Simulation summary

formula & space group & system & theory & remark & result & experiment \\
\hline
Fe2Pd3Cu & P4/mmm & - & r²SCAN & - & lowest optical phonon at the zone centre (negative if imaginary) 80.05 cm⁻¹ & - \\
HfPtGa$_2$ & #63 & - & rev-vdW-DF2 & doubtful: it includes the strain energy of another functional's geometry & formation energy -0.73 eV/atom & - \\
HfZr2Ni & P4/mmm & - & HSE & without LO-TO splitting & highest zone-center phonon frequency 184 cm-1 & - \\
Ti4PtAg & P4/mmm & - & GGA-PBEsol & - & elastic constant C33 158.6 GPa; elastic constant C44 93.63 GPa; Poisson's ratio (Hill average) 0.329; longitudinal speed of sound in a polycrystal 5.099 km/s; transverse speed of sound in a polycrystal 2.576 km/s; elastic Debye temperature 339.9 K & - \\
InAl$_3$N$_4$ & #38 & (001) biaxial strain, ε$_∥$ = +3%, ε$_⊥$ = 0 & r²SCAN & - & mean distance to the nearest neighbour 1.954 Å; shortest distance from N to its first shell of neighbours 1.887 Å; longest distance from N to its first shell of neighbours 2.152 Å & - \\
TlMgInCl$_6$ & #149 & - & B3PW91 & - & calculated band gap 4.96 eV & - \\
InGaTe & #156 & -2% uniaxial strain parallel to [0001] & PET-OMAD-S (machine-learned potential) & - & lowest optical phonon at the zone centre (negative if imaginary) 72.24 cm⁻¹ & - \\
TiCo$_2$Ga & #139 & - & GGA-PBEsol & - & density of states within about 0.4 eV of the Fermi level 0.579 states/eV per atom; spin polarisation near the Fermi level 39.08 %; largest spin moment on one atom 0.579 μB & - \\
CaFe$_2$Si$_2$ & #139 & +1% uniaxial strain parallel to [100] & SCAN+rVV10 & - & density of states within about 0.2 eV of the Fermi level 0.410 states/eV per atom; spin polarisation near the Fermi level 49.10 %; largest spin moment on one atom 2.154 μB; energy relative to the unstrained cell 1.226 meV/atom; uniaxial stress, positive in tension 1.068 GPa & - \\
B$_2$PN & #38 & - & r2SCAN+rVV10 & - & highest zone-centre vibration of the computed cell 1263 cm⁻¹ & - \\
NbCo$_2$ & #71 & - & vdW-DF-C09 & - & net magnetic moment 0.46 μB/atom & - \\
MgHgSi$_2$As$_3$P & #1 & - & PET-OMAD-S+D3(BJ) (machine-learned potential) & - & lowest optical phonon at the zone centre (negative if imaginary) 35.01 cm⁻¹ & - \\
Zr$_3$N$_2$ & #166 & under an applied pressure of 4.5 GPa & PET-MAD-S 1.6 (machine-learned potential) & without LO-TO splitting & highest zone-center phonon frequency 466 cm-1 & - \\
SrAl$_2$Te$_4$ & #125 & - & MN15-L & - & hole mass (harmonic mean over directions) 0.588 m_e & - \\
delafossite ScCuO$_2$ & #166 & -2.4% uniaxial strain parallel to [1$\bar{1}$00] & r2SCAN+D3(BJ)-ATM & - & volume 12.4 Å³/atom & unstrained ScCuO2 (R-3m): volume 12.75 Å³/atom (diffraction) \\
AlN (aluminum nitride) & #225 & biaxially strained by -1% in the (110) plane & SG4 & - & energy relative to the unstrained cell 3.720 meV/atom; mean in-plane stress, positive in tension -7.135 GPa & - \\